Computed values

GGA-PBE gives niobia [Pbam] (ε_biax = +1.5% in the (001) plane, all other strains zero) an energy relative to the unstrained cell of 1.958 meV/atom and a mean in-plane stress, positive in tension of 1.227 GPa. GGA-PBE predicts that Al2NiTi [Fm-3m] (remark: doubtful) has a largest spin moment on one atom of 0.820 μB. GGA-PBEsol gives CrFeAs2 [Pmc21] a lattice constant a of 3.227 Å, a lattice constant b of 6.045 Å, a lattice constant c of 5.510 Å, a density of 7.961 g/cm³ and a mean distance to the nearest neighbour of 2.347 Å. r2SCAN meta-GGA predicts that Cl6CoRb2Zn [P-3m1] has a formation energy of -1.60 eV/atom. GGA-PBE gives Fe4HfTa [P6_3mc] (remark: doubtful) a net magnetic moment of 0.91 μB/atom. GGA-PBE predicts that HfVAsP [Imm2] has a volume of 16.9 Å³/atom. vdW-DF2 predicts that a sheet of stannic oxide (+2% in-plane uniaxial strain perpendicular to the shortest lattice vector) has an energy relative to the unstrained cell of 3.708 meV/atom and a uniaxial stress, positive in tension of 1.845 N/m. GGA-PBE predicts that alpha-GeTe [R3m] (-2.4% biaxial strain in the (10-10) plane, other dimensions held) has a lowest optical phonon at the zone centre (negative if imaginary) of 100.8 cm⁻¹. PET-OMat-S (machine-learned potential) gives HfN2W [Imm2] a volume of 11.1 Å³/atom. GGA-PBEsol predicts that Cd2PbS3 [P1] (remark: doubtful: the cells may differ in a second way, such as a distortion that only some of them made, so their differences needn't come from the stated change) has an energy relative to the Imm2 order of -17.31 meV/atom. PET-OMat-S (machine-learned potential) gives iron monoarsenide [P6_3/mmc] (wurtzite starting geometry) (remark: not the ground state) an energy relative to the P63/mmc structure of 333.6 meV/atom. PET-MAD-S 1.6 (machine-learned potential) predicts that β-trilithium phosphate [Pmn2_1] has a volume of 9.6 Å³/atom. Measurements on it find a volume of 9.72 Å³/atom (diffraction).